* AlCu (P3m1): DFT (r2SCAN) mean atomic volume 13.5 A^3/atom [experimental value: AlCu (C2/m): volume = 14.03 Å³/atom (diffraction)]
* rhombohedral GeTe, [1-100] axis strained uniaxially by -2%: SevenNet-l3i5 (machine-learned potential) mean atomic volume 28.3 A^3/atom [experimental value: unstrained GeTe (Fm-3m): volume = 27.27 Å³/atom (diffraction)]